Simulation summary

| formula | space group | case | functional | remark | mean atomic volume [Å3/atom] | experimental value |
|---|---|---|---|---|---|---|
| Al5Ga2P6As | R3m, no. 160 | external pressure of 1 GPa | r2SCAN | - | 20.5 | - |
| Ni2Cu3 | Immm | - | r2SCAN | doubtful | 11.0 | - |
| TaVO5 | Pmc2_1, no. 26 | - | r2SCAN | - | 15.4 | TaVO5 (Pnma): volume 16.19 Å³/atom (diffraction) |
| CsReF6 | R-3m | - | MACE-MPA-0 (machine-learned potential) | - | 20.5 | CsReF6 (R-3): volume 18.11 Å³/atom (diffraction) |